First-principles data

- silver bismuth ditelluride in P4/mmm, tetragonal: PBEsol volume per atom 28.5 A^3/atom; vs measured: AgBiTe2 (P-3m1): volume 29.89 Å³/atom (diffraction)
- GaAl2BP4 in Imm2: GFN1-xTB (tight binding) volume per atom 19.4 A^3/atom
- LaNiO6Br in P312, trigonal: HISS (remark: not the ground state) volume per atom 12.4 A^3/atom
- C18H4F4N4S4 in P-1, triclinic, P = 1.5 GPa: PET-MAD-S 1.6+D3(BJ) (machine-learned potential) volume per atom 11.0 A^3/atom; vs measured: C18H4F4N4S4 (P-1) at ambient pressure: volume 12.15 Å³/atom (93 K, diffraction)